Calculated properties

intermetallic Mg₂YPd₂ in I4/mmm, fixed Mg₂YNi₂ cell by r²SCAN+SOC => calculated band gap 0.0 eV
intermetallic Sc₂HfCo₃ in P4/mmm by DFT-HSE06 => calculated band gap 0.0 eV
magnesium zinc oxide (MgZn₅O₆) in P3̄m1, under 6 GPa by HSEsol => calculated band gap 3.3 eV
TaNO in C2/m, (001) biaxial strain, ε = -1.6% by DFT-HSE06 => calculated band gap 3.4 eV [measured: unstrained TaNO (C2/m): optical gap = 2.15 eV (roughly, at an unstated temperature)]
titanium gallium silicide (TiGaSi) in Cmcm, [010] axis strained uniaxially by +0.8% by DFT-HSE06 => calculated band gap 0.0 eV
intermetallic Mn₃Sn₂Al in Cmmm by r²SCAN+rVV10 (remark: not the ground state) => calculated band gap 0.0 eV
RbIrSe2 in P-3m1 by DFT-r2SCAN => calculated band gap 1.3 eV
ordered In₀.₅Ga₀.₅P₀.₅Sb₀.₅ in Pmn2₁, fixed InGaAsSb cell by N12-SX => calculated band gap 0.0 eV
potassium aluminum oxide (KAlO₂) in P4₁2₁2 by DFT-HSE06 => calculated band gap 5.6 eV
sodium gallium hydride (NaGaH₄) in Cmcm by optB88-vdW => calculated band gap 4.8 eV
lanthanum rhodium aluminum silicide (La₂Rh₂AlSi) in P4mm by HISS => calculated band gap 0.0 eV
AlBP2 in R3m by DFT-HSE06 => calculated band gap 1.4 eV
intermetallic Nb₃CrMo₄ in P4/mmm, fixed Nb₃TiMo₄ cell by AM05 => calculated band gap 0.0 eV
intermetallic Co₇Al in Fm3̄m by OFR2 => calculated band gap 0.0 eV
ordered Hf₀.₅Ti₀.₅SiO₄ in I4̄m2 by DD-PBE0 => calculated band gap 4.6 eV
cesium beryllium arsenide (CsBe₄As₃) in P4/mmm by DFT-PBEsol => calculated band gap 0.4 eV
Ti₄GaSiN₂ in P6̄m2 by DFT-HSE06 => calculated band gap 0.0 eV
KCdF₂Br in P4/mmm by DFT-PBEsol => calculated band gap 2.4 eV
gallium aluminum phosphide (GaAl₂P₃) in P3m1, -2.4% strain along [0001], no Poisson relaxation by DD-r²SCANH => calculated band gap 2.2 eV
gold copper chloride (Au₃CuCl₄) in I4̄2m, fixed Ag₃CuCl₄ cell by DFT-HSE06 => calculated band gap 1.0 eV
CaCo₂SiPb in I4mm by HISS => calculated band gap 0.0 eV
Al₇P₅As₂ in R3m by HSE03 => calculated band gap 1.7 eV
Pb₃SiO₈ in R3̄ by AM05 (remark: doubtful: the gap is so narrow that the bands may be crossed or inverted) => calculated band gap 0.1 eV
ordered IrCo₂Al₀.₅Ga₂.₅ in I4/mmm by r²SCAN+rVV10 => calculated band gap 0.0 eV
LiScPb2O6 in R3, +0.8% uniaxial strain along [11-20] by MS0 => calculated band gap 1.4 eV
lithium silver oxide (LiAgO) in Cmmm by DFT-r2SCAN => calculated band gap 0.0 eV
BeCdSi₂P₄ in I4̄ by DFT (LDA) => calculated band gap 1.2 eV
Ag₂GeTe₂O in Cmc2₁ by DFT-HSE06 => calculated band gap 0.7 eV
GaSH in P1 by HSE06+D3(BJ) => calculated band gap 3.1 eV
Ag₂HgSiSe₃Te in Cm, (001) biaxial strain, ε = -0.75% by DFT-PBEsol => calculated band gap 0.0 eV
MgZnO2 in I41/amd by DFT-HSE06 => calculated band gap 3.7 eV [measured: Mg0.5Zn0.5O (alloy): band gap = 4.5 eV (film, metastable solid solution)]
ZrW2S5Se in Cm, at 1.5 GPa by TPSS => calculated band gap 0.0 eV